First-principles data

TASK predicts that rutile GeO2 (P42/mnm) has a theoretical band-gap energy of 3.40 eV. As measured, GeO2 (P42/mnm) has a band gap of 4.68 eV (rutile, 10 K, optical absorption).